Simulation summary

Task: estimate the PET-MAD-S 1.6 (machine-learned potential) result for Sn₂Pb₃Si₃ (tin lead silicide) (Amm2, orthorhombic) (-0.75% (001) biaxial strain).
Answer: strain energy E_s 0.764 meV/atom and average in-plane normal stress (+ tensile, − compressive) -0.523 GPa

Task: estimate the PBEsol result for Cu₃Sb (copper antimonide) (P6₃/mmc, hexagonal).
Answer: formation energy 0.1 eV/atom
In the lab, Cu3Sb (phase not stated) shows a formation enthalpy of -2.5 kcal/mol (298 K).

Q: What does r2SCAN give for Ta₂Ag intermetallic (Fmmm, orthorhombic)?
A: The DOS within ~0.2 eV of E_F is 0.629 states/eV per atom and the mean magnitude of the group velocity on the Fermi surface is 4.662 10⁵ m/s.

Q: What does PBEsol give for SrPb2SnTe4 (P4/mmm)?
A: The hole eff. mass (directional harmonic avg.) is 0.135 m_e.

Q: What does LDA (VWN) give for Rh8Co (I4/mmm) (at 8 GPa)?
A: The DOS within ~0.2 eV of E_F is 1.354 states/eV per atom, the electron spin polarization in an energy window around E_F is 2.86 % and the largest atomic spin magnetic moment is 0.668 μ_B.

Q: What does HSE06+D3(BJ) give for SrBi2S4 (Cmcm)?
A: The calculated band gap is 1.6 eV.

Task: estimate the r2SCAN result for Pb4SnSe3Te2 (I4mm) (-2% biaxial strain in the (001) plane).
Answer: strain energy E_s 9.972 meV/atom and average in-plane normal stress (+ tensile, − compressive) -2.460 GPa

Task: estimate the r2SCAN result for Ag₃Rh₃Cu₆Al₄ intermetallic (Cm, monoclinic).
Answer: calculated band gap 0.0 eV

Task: estimate the r2SCAN result for CaLiGe (calcium lithium germanide) (P6₃/mmc, hexagonal).
Answer: formation energy -0.5 eV/atom

Q: What does r²SCAN+rVV10 give for TiSnPtS₆ (titanium tin platinum sulfide) (P3m1, trigonal)?
A: The formation energy is -0.9 eV/atom.

Q: What does r²SCAN+rVV10 give for LiRhSe₂ (lithium rhodium selenide) (P3̄m1, trigonal) (P = 16 GPa)?
A: The calculated band gap is 0.2 eV.

Q: What does LDA give for RuFe₂AlC (ruthenium iron aluminum carbide) (P4/mmm, tetragonal) (++− spin pattern) (remark: doubtful)?
A: The relative energy ΔE (FM start = 0) is 3.678 meV per Fe atom.

Q: What does MACE-MPA-0 (machine-learned potential) give for NdRh₂Cd intermetallic (Pmma, orthorhombic)?
A: The lowest optical-branch frequency at the BZ center (negative for an imaginary mode) is 40.78 cm⁻¹.

Task: estimate the r2SCAN result for antifluorite Mg₂C (-1.5% (001) biaxial strain).
Answer: electron band mass 0.27 m_e

Q: What does PBEsol give for CaMgPd₂Si₂ (calcium magnesium palladium silicide) (P3̄m1, trigonal) (+1% uniaxial strain parallel to [112̄0])?
A: The DOS within ~0.2 eV of E_F is 0.423 states/eV per atom, the strain energy E_s is 0.882 meV/atom and the uniaxial stress σ (positive in tension) is 1.404 GPa.

Q: What does PET-MAD-S 1.6 (machine-learned potential) give for Sc2GeO4 (R-3m) (at 3 GPa)?
A: The volume is 12 A^3/atom.

Task: estimate the AM05 result for Hg2ZnTe3 (Immm) (remark: doubtful: it includes the strain energy of another functional's geometry).
Answer: formation energy -0.1 eV/atom

Q: What does HSE06 give for wurtzite-stannite Cu₂ZnSnS₄ (P = 12 GPa)?
A: The volume is 18 A^3/atom.
In experiments on Cu2ZnSnS4 (I-4) at ambient pressure, the volume is 20.02 Å³/atom (293 K, diffraction).

Task: estimate the LDA result for Mg₂GeO₄ (I4̄2d, tetragonal) (lattice parameters set to Mg₂SiO₄ values).
Answer: calculated direct band gap 3.736 eV
As measured, Mg2GeO4 (spinel, Fd-3m) has an optical gap of 5.1 eV (film, spectroscopic ellipsometry).

Q: What does PBEsol give for MoVGaC (P-3m1)?
A: The B_0 is 195 GPa.

Q: What does r²SCAN+rVV10 give for NiSeO₃ (Pnma, orthorhombic) (remark: not the ground state)?
A: The hole eff. mass (directional harmonic avg.) is 2.218 m_e and the largest atomic spin magnetic moment is 1.708 μ_B.
Experiment gives it an ordered moment of 2.11 μB (perovskite, for Ni, 2.3 K, neutron powder diffraction).

Q: What does vdW-DF-cx give for Pd₂Pt₆Si (palladium platinum silicide) (Immm, orthorhombic)?
A: The calculated band gap is 0.0 eV.

Q: What does PBEsol give for GdSc₂ZnN (gadolinium scandium zinc nitride) (P4/mmm, tetragonal)?
A: The DOS within ~0.2 eV of E_F is 0.790 states/eV per atom, the electron spin polarization in an energy window around E_F is -24.23 % and the largest atomic spin magnetic moment is 6.944 μ_B.

Task: estimate the v2-sregTM result for VHfTaSe₆ (vanadium hafnium tantalum selenide) (R3, rhombohedral).
Answer: magnetization M 0.2 μB/atom